DFT results

| crystal | space group | system | functional | result | experiment |
|---|---|---|---|---|---|
| wurtzite CdSe (11-20) | - | - | r2SCAN+rVV10 | surface energy 0.44 J/m2 | - |
| CaCd2P2 | P-3m1, trigonal | - | HSE06 hybrid DFT | calculated band gap 1.60 eV | band gap 1.58 eV (powder, photoluminescence) |
| Li2SiSe3 | Cmc21, orthorhombic | - | the RPA on formation and cohesion (on r2SCAN's orbitals) | cohesive energy by the RPA 3.42 eV per atom; formation energy by the RPA -1.02 eV per atom | - |
| Mg4Rh3Au (01-15) | R-3m, rhombohedral | - | r2SCAN meta-GGA | surface energy 1.70 J/m2 | - |
| CrGa4 (110) | Im-3m, cubic | no spin | r2SCAN meta-GGA | work function 3.91 eV | - |
| Ti2Co | Fd-3m, cubic | - | r2SCAN meta-GGA | calculated band gap 0.00 eV | band gap 0 eV (a metal, no gap) |
| Tl2S | P-3m1, trigonal | - | r2SCAN meta-GGA | volume 31.9 Å³/atom | volume 28.71 Å³/atom (diffraction) |
| Zn2In2O5 | R3m, rhombohedral | - | r2SCAN meta-GGA | electronic permittivity by r2SCAN 4.44 | - |
| ZnAs | Pbca | - | r2SCAN meta-GGA | shear modulus 44 GPa; Young's modulus 111 GPa | - |
| Hf5Te4 | I4/m, tetragonal | - | r2SCAN meta-GGA | density 10.69 g/cm³; energy above competing phases 27 meV/atom; cohesive energy 5.26 eV/atom; states at Fermi level 0.58 per eV per atom | - |
| TlFe3(SO4)2(OH)6 | R-3m, rhombohedral | - | r2SCAN+U | bulk modulus 50 GPa | - |
| Sr3Ir2O7 | P2/c, monoclinic | - | r2SCAN meta-GGA | largest atomic moment 0.35 μB; magnetisation 0.00 T; lead of parallel spins over the best other order -3 meV per magnetic atom | Sr3Ir2O7 (bilayer Ruddlesden-Popper, Ccce): ordered moment 0.35 μB (single crystal, for Ir, single-crystal neutron diffraction) |